Simulation summary

1. BaSr4O5 (space group C2/m): r2SCAN meta-GGA cell volume per atom 18.0 Å3/atom
2. InMgSc3 (space group Cmcm): r2SCAN meta-GGA cell volume per atom 23.0 Å3/atom
3. Ca2Zn3S5 (space group I-4m2): HSE06 hybrid DFT cell volume per atom 23.9 Å3/atom
4. Lu2Ge2O7 (space group C2/m): HSE06 hybrid DFT cell volume per atom 13.7 Å3/atom [measured: Lu2Ge2O7 (P41212): volume 12.43 Å³/atom (diffraction)]
5. CaGa2S4 (space group P21/c): HSE06 hybrid DFT cell volume per atom 23.0 Å3/atom [measured: volume 22.55 Å³/atom (270 K, diffraction)]
6. W2SnO8 (space group P2/c): HSE06 hybrid DFT cell volume per atom 12.3 Å3/atom
7. Ta2Si (space group Pnma): r²SCAN+rVV10 cell volume per atom 16.1 Å3/atom
8. Er3O4Cl (space group Cmcm): r2SCAN meta-GGA cell volume per atom 16.3 Å3/atom
9. SrZn2As2 (space group P-3m1): HSE06 hybrid DFT cell volume per atom 22.6 Å3/atom
10. Zn4PtSr (space group P-6m2): r2SCAN meta-GGA cell volume per atom 18.3 Å3/atom
11. BiPb3 (space group Pm-3m): r²SCAN+rVV10 cell volume per atom 30.9 Å3/atom
12. Ga2Sr3O6 (space group I4/mmm): r²SCANh cell volume per atom 13.5 Å3/atom
13. ordered Hg0.5Zn0.5PbSb2 (space group I-4): r²SCAN+rVV10 cell volume per atom 34.2 Å3/atom
14. chalcopyrite ZnGeSb2 (space group I-42d): r²SCAN+rVV10 cell volume per atom 28.1 Å3/atom
15. Pd2MgY2 (space group P4/mbm): r2SCAN meta-GGA cell volume per atom 22.3 Å3/atom
16. V2TiN (space group P4/nmm): r2SCAN meta-GGA cell volume per atom 11.7 Å3/atom
17. HfZrN (space group Cmmm): r2SCAN meta-GGA cell volume per atom 15.8 Å3/atom
18. Ag2PdS (space group Cmcm): r2SCAN meta-GGA cell volume per atom 17.4 Å3/atom
19. Al2SrS4 (space group Cccm): r²SCAN+rVV10 cell volume per atom 23.2 Å3/atom
20. cubic GeTe (space group Fm-3m): r2SCAN meta-GGA cell volume per atom 26.7 Å3/atom [measured: volume 26.81 Å³/atom (diffraction)]
21. Sr3Al2P4 (space group C2/c): r2SCAN meta-GGA cell volume per atom 24.9 Å3/atom
22. ZnIn (space group Cmcm): r2SCAN meta-GGA cell volume per atom 20.8 Å3/atom
23. Nb3CrS6 (space group P6_322): r2SCAN meta-GGA cell volume per atom 17.7 Å3/atom
24. Lu5GeS5 (space group C2/m): r2SCAN meta-GGA cell volume per atom 22.3 Å3/atom
25. AlCuSeS (space group I2_12_12_1): r2SCAN meta-GGA cell volume per atom 19.9 Å3/atom
26. Sr6CdSn(BO3)6 (space group R-3): r²SCANh cell volume per atom 12.4 Å3/atom
27. AgZr5Sb3 (space group P6_3/mcm): r2SCAN meta-GGA cell volume per atom 21.4 Å3/atom
28. In5CuSe4S4 (space group P-42m): r²SCAN+rVV10 cell volume per atom 26.0 Å3/atom
29. Mg3Ir2P2 (space group Immm): r2SCAN meta-GGA cell volume per atom 16.9 Å3/atom
30. InCoLa4 (space group F-43m): r²SCAN+rVV10 cell volume per atom 28.7 Å3/atom
31. Sc2C (space group P-3m1): rev-vdW-DF2 cell volume per atom 17.7 Å3/atom
32. ZnSrPF (space group P4/nmm): r2SCAN meta-GGA cell volume per atom 18.1 Å3/atom [measured: volume 18.31 Å³/atom (diffraction)]